Compound, Symmetry, Case, Theory, Remark, Result, expt.
W2MoS6, "Cm, monoclinic", "sheet, 2 monolayers", DFT-PBE, doubtful, ionization energy 5.26 eV, -
Ga2Al3As4Sb(11-20) surface, "R3m, rhombohedral", 6.1 Å slab, PBE+D4, -, ionization energy 5.11 eV, -
zinc-blende CdTe, "F-43m, cubic", -, DFT-PBE, -, shear modulus (Hill average) 13.79 GPa; Young's modulus (Hill average) 36.67 GPa; elastic constant C11 47.16 GPa; elastic constant C12 30.23 GPa; elastic constant C44 19.13 GPa; Poisson's ratio (Hill average) 0.330, "shear modulus = 14.2 GPa, Young's modulus = 37.3 GPa, C11 = 53.51 GPa (zincblende, 298 K), C12 = 36.9 GPa (300 K), C44 = 20.18 GPa (zinc blende, 298 K), Poisson's ratio = 0.4"
ordered In0.2Ga0.8Sb(11-20) surface, "R3m, rhombohedral", 4.4 Å slab, RPBE, -, theoretical smallest direct gap 1.446 eV, -
Zr2HfSiO8, "Cmm2, orthorhombic", "neutral vacancy on the O sublattice (site 2 of 4), vs. pure elements, 24 atoms/cell", DFT-r2SCAN, doubtful: it includes the strain energy of another functional's geometry, formation energy 7.08 eV, -
Pb2ZrNbO6, Fm-3m, -, MACE-MPA-0 (machine-learned potential), -, elastic Debye temperature 325.1 K, -
PtCoOSe, "R3m, rhombohedral", -, DFT-PBEsol, -, volume 13.5 Å³/atom, -
LaY3Zr4O14, "R-3m, rhombohedral", -, DFT-PBE, -, energy of mixing from La2Zr2O7 and Y2Zr2O7 in the Fd-3m structure 3.110 meV/atom, -
PtNiSi2(110) surface, "P4mm, tetragonal", 6.9 Å slab, DFT-PBEsol, -, density of states within about 0.2 eV of the Fermi level 0.275 states/eV per atom, -
Sr2ScVO6, "I4/m, tetragonal", -, DFT-PBEsol, -, elastic constant C11 277.3 GPa; elastic constant C12 95.34 GPa; elastic constant C13 111.6 GPa; elastic constant C33 312.7 GPa, -
PdNiSi4, R-3m, "neutral Ni vacancy, 24-atom cell, from the pure elements", DFT-PBEsol, -, formation energy 2.34 eV, -
InGaNSb, P3m1, -, MACE-MPA-0 (machine-learned potential), -, volume 22.4 Å³/atom, -
ordered Sb2Se1.5Te1.5, -, sheet, DFT (LDA), doubtful, ionization energy 5.11 eV, -
Ge2Sb4Se3Te5, -, sheet, DFT (LDA), -, theoretical widest gap near the Fermi level 0.564 eV; theoretical gap between filled and empty levels 0.564 eV, -
In2Ga4As3P3, "Cm, monoclinic", -, DFT-r2SCAN, -, volume 23.2 Å³/atom, -
θ-Al2Cu, I4/mcm, "(101) surface, 9.5 Å film", DFT-PBE, -, density of states within about 0.2 eV of the Fermi level 0.401 states/eV per atom, -
In2AlP3, "Imm2, orthorhombic", -, RPBE, -, theoretical band gap 1.50 eV, -
ordered Mg0.25Zn0.75O, "Pm-3m, cubic", "P substitutional on O (next to 2 Mg and 4 Zn), 1 in every 16 substituted", DFT-r2SCAN, "doubtful: the moment doesn't fit the electron count, so bands are partly filled on this k-mesh", net spin moment of the cell 0.852 μB; largest spin moment on one atom 0.165 μB, -
chalcopyrite CuGaSe2(110) surface, -, 6.0 Å slab, RPBE, doubtful: it includes the strain energy of another functional's geometry, surface energy 0.23 J/m2, -
alpha-LiGaO2(11-20) surface, -, 5.8 Å slab, DFT-PBE, -, theoretical smallest direct gap 2.559 eV, "bulk LiGaO2 (Pna21): band gap = 5.6 eV (powder, optical band gap)"
Co2PtCu, "Pmmm, orthorhombic", -, DFT-PBE, -, theoretical band gap 0.00 eV, -
double perovskite MgLa2TiO6(010) surface, -, 5.6 Å slab, DFT (LDA), -, ionization energy 5.54 eV, -
ordered Ge0.875Si0.125, "R3, rhombohedral", "neutral vacancy on the Si sublattice, 32-site supercell, μ_Ge at the Ge-rich limit", DFT-r2SCAN, doubtful: it includes the strain energy of another functional's geometry, formation energy 2.61 eV, -
CoTe2(110) surface, "Pa-3, cubic", 4.4 Å slab, DFT (LDA), -, density of states within about 0.2 eV of the Fermi level 0.978 states/eV per atom, -